Formula & Symmetry & System & experiment & Theory & Remark & Result \\
\hline
Sr2Ga3Ge & Pmm2, orthorhombic & - & - & PET-OMat-S (machine-learned potential) & - & incompressibility 42 GPa \\
Pb4STe3 & C2/m, monoclinic & - & - & DFT (r2SCAN) & - & lowest zone-center optical phonon frequency (negative if imaginary) -25.90 cm-1 \\
full-Heusler MnFe2Si & - & +0.8% biaxial strain in the (110) plane & - & DFT (LDA) & - & average DOS within approximately ±0.2 eV of the Fermi level 1.010 states/eV per atom; average electron speed at the Fermi level 1.337 10⁵ m/s; spin polarisation near the Fermi level 96.37 %; maximum spin magnetic moment on a single atom 2.305 μB \\
Zr3N2S & P63/mmc, hexagonal & - & - & DFT (LDA) & - & average DOS within approximately ±0.4 eV of the Fermi level 0.313 states/eV per atom \\
HfSn2S4Se2 & Cm & +1.2% biaxial strain in the (001) plane & - & r²SCAN+D3(BJ) & - & unit cell dimension a 19.57 Å; b-axis lattice constant 3.742 Å; c lattice constant 6.017 Å; ρ_calc 5.292 g/cm^3; average nearest-neighbor distance 2.580 Å; shortest S–neighbor distance in the first coordination shell 2.525 Å \\
NiSi2 & Pnnm, orthorhombic & on the lattice of PtSi2 & - & DFT (PBEsol) & - & average DOS within approximately ±0.2 eV of the Fermi level 0.410 states/eV per atom \\
K2BaMo2O8 & R-3m, rhombohedral & - & - & MACE-MPA-0+D3(BJ) (machine-learned potential) & - & lowest zone-center optical phonon frequency (negative if imaginary) -50.33 cm-1 \\
Ag10InSn & C2/m, monoclinic & +3% biaxial strain in the (001) plane & - & hybrid DFT (HSE06) & - & atomic volume 18.6 A^3/atom \\
CsAgTe & P-6m2, hexagonal & - & - & PET-OMAD-S (machine-learned potential) & - & atomic volume 36.2 A^3/atom \\
AlB2N3 & P63mc & -1% biaxial strain in the (0001) plane & - & PET-OMat-S (machine-learned potential) & - & average κ_L at room temperature 104.5 W/mK; κ_ph(300 K) perpendicular to the c axis 118.3 W/mK; c-axis lattice thermal conductivity at room temperature 76.68 W/mK; average κ_L at room temperature (isotopically pure) 111.0 W/mK \\
K3CuAg2C6 & C2/m, monoclinic & - & - & PET-MAD-S 1.6+D3(BJ) (machine-learned potential) & - & incompressibility 34 GPa \\
MgPbSn2Te4 & P2/m, monoclinic & - & - & PET-MAD-S 1.6 (machine-learned potential) & - & atomic volume 31.8 A^3/atom \\
CaB2TiO6 & R-3c, rhombohedral & - & - & r²SCAN+rVV10 & - & harmonic mean of the directional hole effective masses 2.121 m_e \\
RuCu3Al4 & Cmmm, orthorhombic & - & - & DFT (PBEsol) & - & electrical resistivity at 300 K 17.3 μΩ·cm \\
Li5HF4 & R-3m, rhombohedral & - & - & DFT (r2SCAN) & - & calculated band gap E_g 5.96 eV \\
brownmillerite Ba2In2O5 & - & +1.2% uniaxial strain along [100] & unstrained Ba2In2O5 (Ima2): volume = 16.97 Å³/atom (diffraction) & DFT (r2SCAN) & - & atomic volume 17.1 A^3/atom \\
Na2PdH6 & Fm-3m, cubic & +3% uniaxial strain along [001], other dimensions held & - & r²SCAN+D3(BJ) & - & E_strained − E_unstrained 1.349 meV atom⁻¹; longitudinal stress in uniaxial tension (+) or compression (−) 1.382 GPa \\
OsGa3 & P42/mnm & -2.4% biaxial strain in the (001) plane & - & PET-OMat-S (machine-learned potential) & - & atomic volume 18.1 A^3/atom \\
elpasolite Cs2NaYI6 & - & - & Cs2NaYI6 (P21/c): optical gap = 3.65 eV (powder, diffuse reflectance) & hybrid DFT (HSE06) & - & calculated band gap E_g 4.23 eV \\
WPd2 & Immm, orthorhombic & - & - & hybrid DFT (HSE06) & without LO-TO splitting & highest Γ-point phonon frequency 228 cm-1 \\
NaAgCdSnS4 & I-4 & - & - & MACE-MPA-0 (machine-learned potential) & - & atomic volume 26.5 A^3/atom \\
Ta2NbC2Si & I4mm & - & - & DFT (r2SCAN) & - & out-of-plane (c-axis) ρλ product 685.5 10⁻¹⁶ Ω m² \\
AuSbAs2 & I-42d, tetragonal & - & - & DFT (PBEsol) & - & lowest zone-center optical phonon frequency (negative if imaginary) 26.32 cm-1 \\
Zr3Bi2 & R-3m, rhombohedral & - & - & DFT (PBEsol) & - & calculated band gap E_g 0.00 eV \\
TiAg2In & Fm-3m & - & - & hybrid DFT (HSE06) & - & average DOS within approximately ±0.2 eV of the Fermi level 0.462 states/eV per atom; average electron speed at the Fermi level 4.775 10⁵ m/s \\
BaO & F-43m, cubic & - & - & DFT (PBEsol) & - & atomic volume 25.2 A^3/atom \\
SnPtTe4 & P2/m, monoclinic & - & - & DFT (r2SCAN) & - & ρ_calc 7.947 g/cm^3; average nearest-neighbor distance 2.803 Å; unit cell dimension a 5.246 Å; b-axis lattice constant 4.097 Å; c lattice constant 8.041 Å; cell angle beta (conventional cell) 94.93 degrees \\
MnOs2Al3 & Cmmm & - & - & hybrid DFT (HSE06) & - & net magnetization 0.00 μB per atom \\
K2OsZnC6N6 & Fm-3m, cubic & - & - & hybrid DFT (HSE06) & - & E_f -0.17 eV/atom \\
MnGa4 & Im-3m & +2% biaxial strain in the (111) plane & MnGa4 (Im-3m): ordered moment = 0.8 μB (for Mn, at 1.5 K, by neutron powder diffraction, on a polycrystal) & DFT (r2SCAN) & - & average DOS within approximately ±0.4 eV of the Fermi level 0.256 states/eV per atom; highest Γ-point phonon frequency of the simulation cell 343.5 cm-1; maximum spin magnetic moment on a single atom 2.121 μB; E_strained − E_unstrained 8.575 meV atom⁻¹; average in-plane stress (σ_xx + σ_yy)/2 (tensile > 0) 3.810 GPa \\
chalcopyrite-type CuPN2 & - & -1.2% uniaxial strain along [001] & - & DFT (r2SCAN) & - & calculated band gap E_g 2.10 eV \\
HgP2 & Pna21 & - & - & DFT (PBEsol) & without LO-TO splitting & highest Γ-point phonon frequency 457 cm-1 \\